Calculated properties

DFT (r2SCAN) gives rhombohedral RbLiSc2O4 (R3m, rhombohedral) a mean atomic volume of 12.8 Å³ per atom.
DFT (PBE) gives tetragonal LiHfGe (P4/nmm, tetragonal) a mean atomic volume of 17.3 Å³ per atom.
r2SCAN+rVV10 predicts that tetragonal Cs2Pt5GaP2 (I4/mmm, tetragonal) (no spin) has a mean atomic volume of 25.0 Å³ per atom.
vdW-DF-cx predicts that InOCl (Pmmn) has a mean atomic volume of 20.1 Å³ per atom.
r2SCAN+rVV10 gives rhombohedral Ca3O2(OH)2 (R-3m, rhombohedral) a mean atomic volume of 11.8 Å³ per atom.
DFT (r2SCAN) gives trigonal MgZrTeO6 (P312, trigonal) a mean atomic volume of 12.1 Å³ per atom.
r2SCAN+rVV10 predicts that tetragonal Nb3Rh2In2 (I4/mmm, tetragonal) has a mean atomic volume of 17.7 Å³ per atom.
r2SCAN+rVV10 gives monoclinic SrLaSe3 (P21/c, monoclinic) a mean atomic volume of 27.7 Å³ per atom.
r2SCAN+rVV10 gives monoclinic KSi2(NH)(NH2)N2 (P21, monoclinic) a mean atomic volume of 10.6 Å³ per atom.
DFT (r2SCAN) predicts that hexagonal Rh3PbGe2 (P6/mmm, hexagonal) has a mean atomic volume of 17.6 Å³ per atom.
DFT (r2SCAN) gives rhombohedral YSCl (R-3m, rhombohedral) a mean atomic volume of 23.9 Å³ per atom.
DFT (r2SCAN) gives Mg3Ir (P63cm) a mean atomic volume of 18.3 Å³ per atom. In the lab, Mg3Ir (P63/mmc) shows a volume of 18.43 Å³/atom (diffraction).
DFT (r2SCAN) predicts that tetragonal Zr2Ni2SnSb (P-4m2, tetragonal) has a mean atomic volume of 19.0 Å³ per atom.
DFT (r2SCAN) predicts that wurtzite InP has a mean atomic volume of 25.8 Å³ per atom. Experimentally, InP (F-43m) has a volume of 25.41 Å³/atom (diffraction).
r2SCAN+rVV10 predicts that trigonal Rb3Sb2Cl9 (P-3m1, trigonal) has a mean atomic volume of 30.7 Å³ per atom.
rev-vdW-DF2 gives YOI (R-3m) a mean atomic volume of 23.4 Å³ per atom.
DFT (r2SCAN) gives triclinic Na2Zn(SeO4)2·2H2O (P-1, triclinic) a mean atomic volume of 10.8 Å³ per atom. In the lab, Na2Zn(SeO4)2·2H2O (P-1) shows a volume of 10.91 Å³/atom (diffraction).
DFT (r2SCAN) gives monoclinic La2GdAcO6 (Pm, monoclinic) a mean atomic volume of 16.4 Å³ per atom.
HSE06+D3 predicts that tetragonal AgCuAl2Te4 (I-4, tetragonal) has a mean atomic volume of 27.7 Å³ per atom.
DFT (r2SCAN) predicts that Sr3Ca2Ti2O7(O2)2 (C2/m) has a mean atomic volume of 13.2 Å³ per atom.
DFT (r2SCAN) gives orthorhombic Ho2RuPt (Immm, orthorhombic) a mean atomic volume of 19.7 Å³ per atom.
DFT (r2SCAN) gives orthorhombic BaMgH4 (Cmcm, orthorhombic) a mean atomic volume of 13.5 Å³ per atom.
DFT (r2SCAN) predicts that C49 ZrSi2 has a mean atomic volume of 16.8 Å³ per atom. When it is measured, the volume is 16.71 Å³/atom (diffraction).
r2SCAN+rVV10 gives K2Au2ZrTe4 (C2/m) a mean atomic volume of 29.3 Å³ per atom.
r2SCAN+rVV10 gives Ba3MgS3Cl2 (P63/mcm) a mean atomic volume of 25.5 Å³ per atom.
DFT (r2SCAN) gives RbLaBe4N4 (P4/nbm) a mean atomic volume of 13.2 Å³ per atom.
vdW-DF3-opt2 gives orthorhombic HfP2S6 (Fdd2, orthorhombic) a mean atomic volume of 25.7 Å³ per atom.
DFT (r2SCAN) predicts that cubic SrSmAl4 (F-43m, cubic) has a mean atomic volume of 21.9 Å³ per atom.
r2SCAN+rVV10 gives monoclinic Rb3BS3 (P21/c, monoclinic) a mean atomic volume of 29.0 Å³ per atom. Measurements on it find a volume of 29.69 Å³/atom (diffraction).
r2SCAN+rVV10 predicts that NaSbSe2 (C2/c) has a mean atomic volume of 26.4 Å³ per atom.
hybrid DFT (HSE06) gives zincblende BeSe (F-43m, cubic) a mean atomic volume of 17.1 Å³ per atom.
DFT (r2SCAN) predicts that monoclinic Ba2Rh3In (Cm, monoclinic) has a mean atomic volume of 26.2 Å³ per atom.